First-principles data

Hg3 Mg1 S2 Se2 in R3m, no. 160 by HSE06 -> electronic density of states near the Fermi level (within about 0.2 eV) 0.239 states/eV per atom
cubic calcium fluoride, -1.5% uniaxial strain along [110] by PET-OMat-S (machine-learned potential) -> V/N 13.9 Å3/atom; vs lab value: unstrained CaF2 (Fm-3m): volume = 13.59 Å³/atom (diffraction)
NbVC in Cmmm by PET-MAD-S 1.6 (machine-learned potential) -> V/N 12.6 Å3/atom
Mo4 Nb1 Ru1 in Cmmm, no. 65 by SevenNet-l3i5 (machine-learned potential) -> bulk elastic modulus 218 GPa